## TaW3Mo16N10 in Imm2
r²SCAN results
volume: 12 Å³ per atom

## BSe in R3̄m
HSE06 results
volume: 18 Å³ per atom

## Re3TcC2 in P-3m1
r²SCAN results
volume: 11 Å³ per atom

## NaCa3TaO6 in R-3c
r²SCAN results
volume: 13 Å³ per atom

## NiAg₂SiSe₄ in P1
r2SCAN+rVV10 results
volume: 23 Å³ per atom

## Sn₃GeW₄O₁₆ in R3
r2SCANh results
volume: 17 Å³ per atom

## CrMgO₄ in C2/m
r²SCAN results
volume: 12 Å³ per atom
experiment: volume 12.47 Å³/atom (diffraction)

## NdMg35B72 in P6/mmm
r²SCAN results
volume: 10 Å³ per atom

## TiSi2N4 in P-3m1
r2SCAN+rVV10 results
volume: 10 Å³ per atom

## Ni₁₀Co₂Hf₅ in Imm2
r²SCAN results
volume: 14 Å³ per atom

## Hf₂MgCaN₄ in P2/c
r²SCAN results
volume: 12 Å³ per atom

## WY₂C₂Se₂ in I4/mmm
r²SCAN results
volume: 18 Å³ per atom

## ZrCeC₂ in R3̄m
r²SCAN results
volume: 15 Å³ per atom

## Ta₉S₅ in Aem2
r²SCAN results
volume: 18 Å³ per atom

## chalcopyrite AlAgTe₂
r2SCAN+rVV10 results
volume: 30 Å³ per atom
experiment: volume 29.31 Å³/atom (diffraction)

## Ir₂Y₂CaGeSi₂ in Cmcm
r²SCAN results
volume: 20 Å³ per atom